SevenNet-0 (machine-learned potential) predicts that monoclinic MgSiO3 (C2/m) has a shear modulus (Hill average) of 73.16 GPa, a Young's modulus (Hill average) of 178.7 GPa, a Poisson's ratio (Hill average) of 0.221, a longitudinal speed of sound in a polycrystal of 7.971 km/s, a transverse speed of sound in a polycrystal of 4.770 km/s and an elastic Debye temperature of 720.6 K. When MgSiO3 (Pbca) is measured, the Poisson's ratio is 0.215 (295 K, Voigt-Reuss-Hill average of measured elastic constants). When MgSiO3 (Pnma) is measured, the shear modulus is 177 GPa (Brillouin scattering). When MgSiO3 (bridgmanite, Pnma) is measured, the longitudinal speed of sound is 10.94 km/s and the transverse speed of sound is 6.69 km/s. When MgSiO3 (enstatite, Pbca) is measured, the Debye temperature is 719 K. When MgSiO3 (phase not stated) is measured, the Young's modulus is 90 GPa (ceramic). LAK predicts that tetragonal ScInN2 (P4/mmm) has a volume of 12 Å³/atom. PBE predicts that cubic Li4ZnCd3P4 (P-43m) (remark: doubtful) has a mean electronic relative permittivity of 11.12 and a long-wavelength refractive index (mean over directions) of 3.335. PBEsol gives trigonal Cd2PI (11-20) (P3m1) (8.7 Å thick film) a surface energy of 0.3 J/m2.